Computed values

When hexagonal NbB$_2$ is calculated with PBEsol, the V/N is 9.1 A^3/atom.

When CaSn (Cmcm, No. 63) is calculated with PBEsol, the V/N is 29.4 A^3/atom.

We ran EAM (force field) on TaMo$_3$ (P4/mmm, No. 123) and found that its V/N is 16.1 A^3/atom.

Measurements on NbAs (I41md) at ambient pressure find a volume of 17.39 Å³/atom (diffraction). We ran PET-OMAD-S (machine-learned potential) on NbAs (I4$_1$md, No. 109) (P = 10 GPa) and found that its V/N is 16.2 A^3/atom.

Experimentally, unstrained BP (F-43m) has a volume of 11.77 Å³/atom (diffraction). When zinc-blende BP (F-43m) (-2.4% uniaxial strain along [111]) is calculated with PBE, the V/N is 11.6 A^3/atom.

Measurements on unstrained RuO2 (P42/mnm) find a volume of 10.45 Å³/atom (diffraction). We ran MACE-MPA-0 (machine-learned potential) on RuO$_2$ (P4$_2$/mnm, No. 136) ((001) plane strained biaxially by +2%) and found that its V/N is 11.1 A^3/atom.

We ran r2SCAN on TiTaCu$_2$ (Pmmm, No. 47) and found that its V/N is 14.4 A^3/atom.

In the lab, LaAuGe (P63mc) shows a volume of 23.45 Å³/atom (diffraction). We ran PBE on LaAuGe (P6$_3$mc, No. 186) and found that its V/N is 24.3 A^3/atom.

When YB2 (P6/mmm) at ambient pressure is measured, the volume is 11.98 Å³/atom (diffraction). When AlB2-type YB$_2$ (P = 12 GPa) is calculated with BLYP, the V/N is 11.6 A^3/atom.

We ran PBE+D3(BJ) on 2H-SnS2 (P-3m1) and found that its V/N is 22.5 A^3/atom.

When HfSnO4 (I41md) is calculated with PBE, the V/N is 12.7 A^3/atom.

We ran r2SCAN on ZrNbSi (P3m1, No. 156) and found that its V/N is 19.5 A^3/atom.

When BeHg$_3$Te$_4$ (P$\bar{4}$3m, No. 215) is calculated with PBEsol, the V/N is 31.0 A^3/atom.

In the lab, Sr2NBr (R-3m) shows a volume of 24.37 Å³/atom (diffraction). We ran PBEsol on Sr$_2$NBr (R$\bar{3}$m, No. 166) and found that its V/N is 23.9 A^3/atom.

In experiments on unstrained InP (F-43m), the volume is 25.41 Å³/atom (diffraction). We ran PET-OMat-S (machine-learned potential) on zinc-blende InP ((111) plane strained biaxially by +1%) and found that its V/N is 26.8 A^3/atom.

Measurements on AlCu (C2/m) find a volume of 14.03 Å³/atom (diffraction). When AlCu (R-3m) is calculated with PBEsol, the V/N is 13.3 A^3/atom.